Computed values

1. rhombohedral Ag<sub>3</sub>AsO<sub>3</sub> in R3c, no. 161: PBEsol cell length a 8.004 Å, cell length c 10.41 Å, ρ<sub>calc</sub> 7.701 g/cm3, average nearest-neighbor distance 1.977 Å, d<sub>min</sub>(Ag–first shell) 2.238 Å, longest Ag–X distance (X = first-shell neighbor) 2.512 Å
2. tetragonal TlCu<sub>4</sub>Se<sub>3</sub> in P4/mmm, no. 123: PBEsol cell length a 3.833 Å, cell length c 10.10 Å, ρ<sub>calc</sub> 7.781 g/cm3, average nearest-neighbor distance 2.537 Å, d<sub>min</sub>(Tl–first shell) 3.343 Å, longest Tl–X distance (X = first-shell neighbor) 3.343 Å; vs experiment: a = 3.976 Å (300 K, powder X-ray diffraction)
3. orthorhombic Ba<sub>3</sub>B<sub>2</sub>As<sub>4</sub> in P2<sub>1</sub>2<sub>1</sub>2<sub>1</sub>, no. 19, at 6 GPa: PBEsol cell length a 4.381 Å, lattice parameter b 12.97 Å, cell length c 16.07 Å, ρ<sub>calc</sub> 5.333 g/cm3, average nearest-neighbor distance 2.253 Å, d<sub>min</sub>(B–first shell) 1.845 Å
4. monoclinic Mn<sub>2</sub>GeMoO<sub>7</sub> in Cm, no. 8, -1% (001) biaxial strain: PBEsol cell length a 6.460 Å, lattice parameter b 8.639 Å, cell length c 5.121 Å, ρ<sub>calc</sub> 4.638 g/cm3, average nearest-neighbor distance 1.823 Å, d<sub>min</sub>(Ge–first shell) 1.752 Å
5. Gd3In2As4 in Pnnm: PBE+U cell length a 5.934 Å, lattice parameter b 20.02 Å, cell length c 4.116 Å
6. orthorhombic MnFePtNi<sub>9</sub> in Amm2, no. 38, +1.5% axial strain in the [100] direction: PBEsol cell length a 3.578 Å, lattice parameter b 4.981 Å, cell length c 14.95 Å, ρ<sub>calc</sub> 10.40 g/cm3, average nearest-neighbor distance 2.445 Å, d<sub>min</sub>(Ni–first shell) 2.425 Å
7. orthorhombic HfZrTi<sub>2</sub>Ge<sub>4</sub>Si<sub>4</sub> in C222, no. 21, +1.5% axial strain in the [010] direction: r²SCAN cell length a 8.635 Å, lattice parameter b 8.981 Å, cell length c 5.014 Å, ρ<sub>calc</sub> 6.562 g/cm3, average nearest-neighbor distance 2.653 Å, d<sub>min</sub>(Ti–first shell) 2.681 Å
8. NiSbTe4 in P2/m: PBE+D3(BJ) cell length a 5.256 Å, lattice parameter b 3.994 Å, cell length c 7.408 Å, ρ<sub>calc</sub> 7.384 g/cm3, average nearest-neighbor distance 2.697 Å, lattice parameter β (conventional cell) 92.53 °
9. monoclinic ZrO2 in P21/c, +1.6% biaxial strain in the (010) plane: PBEsol cell length a 5.210 Å, lattice parameter b 5.139 Å, cell length c 5.380 Å, ρ<sub>calc</sub> 5.762 g/cm3, average nearest-neighbor distance 2.079 Å, d<sub>min</sub>(Zr–first shell) 2.041 Å; vs experiment: ZrO2 (P21/c): a = 5.148, b = 5.203, c = 5.316 Å (on the paper's own axes); unstrained ZrO2 (monoclinic, P21/c): density = 5.65 g/cm³
10. monoclinic Ga<sub>7</sub>AlP<sub>6</sub>Sb<sub>2</sub> in Pm, no. 6, -3% (001) biaxial strain: PBEsol cell length a 9.174 Å, lattice parameter b 3.832 Å, cell length c 9.678 Å, ρ<sub>calc</sub> 4.615 g/cm3, average nearest-neighbor distance 2.359 Å, d<sub>min</sub>(Al–first shell) 2.299 Å
11. orthorhombic SnSi<sub>3</sub> in Pmn2<sub>1</sub>, no. 31: r²SCAN cell length a 4.037 Å, lattice parameter b 8.098 Å, cell length c 5.713 Å, ρ<sub>calc</sub> 3.609 g/cm3, average nearest-neighbor distance 2.404 Å, d<sub>min</sub>(Si–first shell) 2.347 Å
12. HfZrO4 in P-4m2: PBE cell length a 3.608 Å, cell length c 5.247 Å, ρ<sub>calc</sub> 8.113 g/cm3, average nearest-neighbor distance 2.077 Å